DFT results

| Crystal | Space group | Case | Functional | Remark | Result | expt. |
|---|---|---|---|---|---|---|
| rhombohedral ordered Mg0.5Zn0.5O | R-3m | - | HSE06 hybrid DFT | doubtful: it includes the strain energy of another functional's geometry | formation energy -2.14 eV per atom | - |
| orthorhombic Al2GaBSb4 | Pmm2 | - | SOGGA11-X | - | calculated smallest direct gap 2.275 eV | - |
| orthorhombic Al2ZnO4 | Cmcm | - | HSE06 hybrid DFT | - | formation energy -2.58 eV per atom | Al2ZnO4 (gahnite, Fd-3m): formation enthalpy = -493.6 kcal/mol (298 K) |
| monoclinic ZnC2N2S2 | C2/m | - | r2SCAN+rVV10 | - | density 2.565 g/cm³; mean distance to the nearest neighbour 1.412 Å; lattice constant a 10.44 Å; lattice constant b 3.808 Å; lattice constant c 6.055 Å; β of the conventional cell 102.6 ° | - |
| trigonal BiLiF6 | P312 | - | HISS+SOC | - | volume 13.3 Å³ per atom | BiLiF6 (R-3): volume = 13.55 Å³/atom (diffraction) |
| A-type Y2O3 | P-3m1 | uniaxial [1-100] strain of +1.5% | DFT (PBEsol) | - | volume 13.3 Å³ per atom | unstrained Y2O3 (Ia-3): volume = 14.91 Å³/atom (diffraction) |
| hexagonal PtSrSb | P63/mmc | - | r2SCAN+rVV10 | - | formation energy -1.06 eV per atom | - |
| trigonal Al5InAsSb5 | P3m1 | -1.5% (11-20) biaxial strain | HSE06 hybrid DFT | - | lowest optical phonon at the zone centre (negative if imaginary) 32.15 cm⁻¹ | - |